Simulation summary

compound; space group; case; functional; remark; result; lab value
InAlSb2; P3m1; on the lattice of GaAlSb2; PBEsol+D3(BJ); -; calculated minimum direct band gap 0.717 eV; -
Zn8Cd2S8TeSe; Pm; uniaxial [100] strain of +1.5%; PET-OMat-S (machine-learned potential); -; "strain energy Es 1.126 meV atom⁻¹; uniaxial stress (tension positive) 1.063 GPa"; -
AlInPSb; Pmm2; sheared by +1.5% between the [010] and [100] axes; LAK; -; "strain energy Es 0.431 meV atom⁻¹; shear stress τ 0.327 GPa"; -
ordered CdSe0.5S0.5; P-4m2; -; PBEsol+D3(BJ); -; calculated minimum direct band gap 0.742 eV; -
TiZr2HfN4; Pmm2; ε_biax = +2% in the (001) plane; r2SCAN meta-GGA; -; "near-Fermi-level density of states (DOS, window half-width ≈ 0.2 eV) 0.305 states/eV per atom; strain energy Es 15.48 meV atom⁻¹; mean in-plane stress (negative in compression) 10.79 GPa"; -
KLiTa2O6; R3; -; DFT-LDA; -; me* 0.90 mₑ; -
rock-salt TiN; Fm-3m; -; DFT (PBE); -; volume 9.6 Å³ per atom; volume 9.51 Å³/atom (diffraction)
CdY; Pm-3m; -; DFT (PBEsol); without LO-TO splitting; highest-frequency Γ mode without LO–TO splitting 130 cm-1; -
HfZr2O6; I4/mmm; 6 GPa; PET-OMat-S (machine-learned potential); -; volume 10.8 Å³ per atom; -
SnSi2O6; C2; -; DFT-LDA; -; harmonic mean of the directional hole effective masses 2.961 mₑ; -
AlLuLa2O6; R-3; -; SevenNet-l3i5 (machine-learned potential); -; volume 12.9 Å³ per atom; -
PbCl2 (lead chloride); P-3m1; -; PBE0@PBE; -; calculated minimum direct band gap 4.765 eV; PbCl2 (orthorhombic, Pnma): band gap 4.86 eV (5 K, from n=1 and n=2 excitons, assumed hydrogenic, exciton series)
ordered Si0.25Ge0.75O2; Immm; +3% biaxial strain in (001), no Poisson relaxation; HSE06@PBE; -; calculated Eg 3.24 eV; -
Sn4PbTe5; I4/mmm; uniaxially strained by +3% along [100], zero transverse strain; DFT (PBEsol); -; "nearest-neighbor distance averaged over all atoms 3.145 Å; shortest Sn nearest-neighbour distance 3.127 Å; first-shell Sn bond distance (max.) 3.211 Å"; -
SnZnSeTe; P-6m2; constrained to the CdSnSeTe lattice; HSE06 hybrid DFT; -; calculated Eg 0.00 eV; -
CrMoN2; Pmm2; -; RPBE; -; volume 9.4 Å³ per atom; -
Pb2SSe; P3m1; -; r2SCAN meta-GGA; without LO-TO splitting; highest-frequency Γ mode without LO–TO splitting 157 cm-1; -
cubic BaTiO3; Pm-3m; -; PET-OMat-S (machine-learned potential); -; lowest optical phonon frequency at Γ (imaginary shown as negative) -253.8 cm-1; -
MoNbS4; Cmmm; -; r2SCAN meta-GGA; -; ΔEf -0.81 eV per atom; -
BiAgO2; R-3m; -; PET-MAD-S 1.6 (machine-learned potential); -; volume 18.4 Å³ per atom; -
α-quartz GeO2; P3221; +1.2% biaxial strain in the (0001) plane; DFT (PBE); -; "a-axis lattice constant 5.149 Å; cell parameter along the c axis 5.731 Å; mass per unit volume 3.961 g/cc; nearest-neighbor distance averaged over all atoms 1.766 Å; shortest O nearest-neighbour distance 1.766 Å; first-shell O bond distance (max.) 1.771 Å"; "unstrained GeO2 (hexagonal quartz-like, P3121): density 4.28 g/cm³; unstrained GeO2 (α, quartz type (C8), P3121): a = 4.99, c = 5.65 Å"
Sc2Ge2Te5; P-3m1; P-3m1-type order, 14% pairs of dissimilar atoms; DFT-LDA; -; near-Fermi-level density of states (DOS, window half-width ≈ 0.4 eV) 0.220 states/eV per atom; -
BaSrRu2O6; Amm2; +1.2% biaxial strain in the (001) plane; DFT (PBE); -; near-Fermi-level density of states (DOS, window half-width ≈ 0.2 eV) 0.633 states/eV per atom; -
ordered WS0.5Se1.5; P-3m1; -; rev-vdW-DF2; -; calculated minimum direct band gap 0.987 eV; -
BiCuOTe; P4/nmm; uniaxial [001] strain of +1.5%; DFT (PBE); -; "a-axis lattice constant 4.043 Å; cell parameter along the c axis 9.888 Å; mass per unit volume 8.549 g/cc; nearest-neighbor distance averaged over all atoms 2.525 Å; shortest Bi nearest-neighbour distance 2.374 Å; first-shell Bi bond distance (max.) 2.374 Å"; unstrained BiCuOTe (tetragonal layered, P4/nmm): a = 4.038, c = 9.518 Å (XRD refinement)
Sn3N4 (tin nitride); P31c; -; r2SCAN meta-GGA; -; calculated minimum direct band gap 0.755 eV; Sn3N4 (γ, spinel, Fd-3m): band gap 1.55 eV
NaBiS2 (sodium bismuth sulfide); R-3m; +1.6% biaxial strain in (0001), no Poisson relaxation; DFT (PBEsol); -; low-frequency dielectric constant 48.4; -
ZnMgSi2N4; Pc; uniaxial [010] strain of -1.2%; PET-OMat-S (machine-learned potential); -; "strain energy Es 1.319 meV atom⁻¹; uniaxial stress (tension positive) -3.246 GPa"; -
Al2CTe; R3m; -1% uniaxial strain along [1-100]; DFT (PBE); doubtful: so small a gap may close between the k-points; calculated Eg 0.08 eV; -
TaCr3RbO9; Pmn21; -; PBE+U; -; ΔEf -2.36 eV per atom; -
NiIrGe2; Pmn21; -; PET-OMat-S (machine-learned potential); -; volume 15.0 Å³ per atom; -
TaScC2; P63/mmc; ε_biax = +0.5% in the (11-20) plane; PET-OMat-S (machine-learned potential); -; volume 11.9 Å³ per atom; -